DFT results

At the HISS level, triclinic TlInP2Se6 (space group #2) (on the r2SCAN+rVV10 structure) shows a calculated least direct gap of 2.60 eV.

Experiment gives Nb3Br8 (R-3m) an optical gap of 0.37 eV (layer-dimerized low-temperature phase, single crystal, FTIR transmission spectroscopy). According to B3LYP, β-triniobium octabromide (remark: it relaxed far from the starting structure) has a calculated least direct gap of 1.64 eV.

As measured, BN (hexagonal (layered), P63/mmc) has a smallest direct gap of 6.42 eV (film, 300 K, photocurrent excitation spectroscopy). According to HSE06+D3, zinc-blende boron nitride has a calculated least direct gap of 10.72 eV.

Experimentally, Bi7O5F11 (C2) has a band gap of 4.05 eV (UV-vis diffuse reflectance). According to mTASK, monoclinic Bi7O5F11 (space group #5) (on the r2SCAN structure) has a calculated least direct gap of 5.87 eV.

Experimentally, BeO (P63mc) has a band gap of 10.6 eV. According to HSE06+D3, wurtzite BeO (space group P63mc) has a calculated least direct gap of 9.89 eV.

In the lab, CdCl2 (R-3m) shows a band gap of 6.4 eV (single crystal, near-normal-incidence reflectance). According to r²SCAN0, rhombohedral cadmium chloride (CdCl2) (space group #166) (on the r2SCAN+rVV10 structure) has a calculated least direct gap of 6.24 eV.

Measurements on CaTaO2N (orthorhombic perovskite, Pnma) find a band gap of 2.4 eV (powder, diffuse reflectance). At the B3LYP level, orthorhombic calcium tantalum oxynitride (CaTaO2N) (space group #26) shows a calculated least direct gap of 3.38 eV.

Experimentally, Cs2CdGe3Se8 (P212121) has a band gap of 2.49 eV (orthorhombic). According to r²SCAN0, orthorhombic Cs2CdGe3Se8 (space group #19) has a calculated least direct gap of 3.53 eV.